Calculated properties

[DFT-r2SCAN] langasite-type Ga5La3O14Zr: elastic shear modulus = 48 GPa, modulus of elasticity = 128 GPa
[DFT-r2SCAN] orthorhombic AsCuTe (Pnma, no. 62): elastic shear modulus = 23 GPa, modulus of elasticity = 61.1 GPa
[r2SCAN+rVV10] monoclinic C5H10N2F2 (C2/c, no. 15): elastic shear modulus = 5 GPa, modulus of elasticity = 14 GPa
[DFT-r2SCAN] AlB2-type chromium diboride: elastic shear modulus = 198 GPa, modulus of elasticity = 461 GPa; vs expt.: shear modulus 175 GPa (single crystal, 300 K, rectangular parallelepiped resonance), Young's modulus 540 GPa
[DFT-r2SCAN] rhombohedral B3Ca3GaO9 (R-3, no. 148): elastic shear modulus = 48 GPa, modulus of elasticity = 124 GPa
[DFT-r2SCAN] tetragonal BaMgSi (P4/nmm, no. 129): elastic shear modulus = 26 GPa, modulus of elasticity = 62 GPa
[DFT-r2SCAN] BaN2 (C2/c), no spin: elastic shear modulus = 27.7 GPa, modulus of elasticity = 71.3 GPa
[DFT-r2SCAN] orthorhombic AsGaSc2 (Cmcm, no. 63): elastic shear modulus = 52.9 GPa, modulus of elasticity = 131 GPa
[r2SCAN+U+rVV10] delafossite CuGaO2 (R-3m): elastic shear modulus = 63 GPa, modulus of elasticity = 168 GPa
[r2SCAN+rVV10] orthorhombic CuKSe2 (Pmmm, no. 47): elastic shear modulus = 11 GPa, modulus of elasticity = 31 GPa
[DFT-r2SCAN] cubic N4YZr3 (Pm-3m, no. 221): elastic shear modulus = 160 GPa, modulus of elasticity = 393 GPa
[DFT-r2SCAN] hexagonal Cu2SnTh (P63/mmc, no. 194): elastic shear modulus = 52 GPa, modulus of elasticity = 134 GPa
[DFT-r2SCAN] YNiAl2 (Cmcm): elastic shear modulus = 64 GPa, modulus of elasticity = 158 GPa
[DFT-r2SCAN] zinc-blende indium nitride: elastic shear modulus = 55 GPa, modulus of elasticity = 145 GPa
[DFT-r2SCAN] hexagonal Cu3Ga (P63/mmc, no. 194): elastic shear modulus = 51 GPa, modulus of elasticity = 137 GPa
[DFT-r2SCAN] tetragonal NpS3Y2 (I4/mmm, no. 139): elastic shear modulus = 50.8 GPa, modulus of elasticity = 129 GPa